Simulation summary

At the HSEsol level, MnAu8Cu2 in C2/m, #12 shows an electronic DOS in a window of about ±0.4 eV centered on the Fermi energy of 0.240 states/eV per atom, a spin polarization ratio near the Fermi energy of -2.30 % and a largest atomic spin magnetic moment of 4.482 μ_B.
According to r2SCAN, Pt2In in P63/mmc, #194 has a cell parameter a of 4.548 Å, a c-axis lattice parameter of 5.664 Å, a ρ of 16.53 g/cc, an average nearest-neighbor distance of 2.695 Å, a min. In–1NN distance of 2.626 Å and a maximum distance from In to its first-shell neighbors of 2.983 Å.
At the HSE12s level, WB2 in R-3m, #166 shows a computed band gap Eg of 0.00 eV. As measured, WB2 (P63/mmc) has a band gap of 0 eV (metallic, no gap).
At the r2SCAN level, GdAgSe2 in I41md, #109 (at 3 GPa) shows a largest atomic spin magnetic moment of 6.752 μ_B.
According to SOGGA, Cs2RbLaF6 in Fm-3m, #225 has an electron effective mass of 0.49 m0.
At the r2SCAN level, LuMnRuGe2 in I-4m2, #119 shows a formation energy from the elements of -0.62 eV/atom.
According to r2SCAN, Cd2PtSn in Cmc21, #36 (+1% uniaxial strain along [001], other dimensions held) has an average nearest-neighbor distance of 2.781 Å, a min. Cd–1NN distance of 2.816 Å and a maximum distance from Cd to its first-shell neighbors of 3.562 Å.
At the HSE06 level, MgAgCl3 in R-3, #148 shows a volume per atom of 22.7 Å³/atom.
According to PBEsol, Rh8Co in I4/mmm (at 6 GPa) has a net magnetization of 0.15 μB/atom.
At the HSE06 level, AuTePSe in R3m, #160 (remark: doubtful: the gap is so narrow that the bands may be inverted) shows an orientationally averaged effective hole mass (harmonic average) of 0.357 m0.
According to r2SCAN, Zr2Mo2CrC5 in R3m, #160 (-1% uniaxial strain along [0001]) has a net magnetization of 0.20 μB/atom.
At the WC level, NaCl-type CrC (-1% biaxial strain in the (001) plane) (remark: doubtful) shows a spin polarization ratio near the Fermi energy of 33.14 % and a largest atomic spin magnetic moment of 0.554 μ_B.